First-principles data

* K2InH5 in P4/mmm, No. 123: vdW-DF3-opt1 E_f -0.1 eV/atom
* MoCu3RuNi3 in Aem2: SevenNet-0 (machine-learned potential) E_f 0.1 eV/atom
* PdAu2In6 in C2/c: r2SCAN E_f -0.4 eV/atom
* cubic perovskite RbCdCl3: revTPSS (remark: doubtful: it includes the strain energy of another functional's geometry) E_f -1.5 eV/atom; vs measured: RbCdCl3 (Pnma): formation enthalpy = -856.3 kJ/mol (by solution calorimetry)
* Ru2Ge in P63/mmc, No. 194: PET-OMat-S (machine-learned potential) E_f 0.1 eV/atom
* Cu2Ag6In in Immm, No. 71: r²SCAN+rVV10 (remark: doubtful: it includes the strain energy of another functional's geometry) E_f 0.1 eV/atom
* SrTlO6I in P312, No. 149: MACE-MPA-0 (machine-learned potential) E_f -1.3 eV/atom
* Cd5OS4 in I-4m2, No. 119: LDA E_f -0.8 eV/atom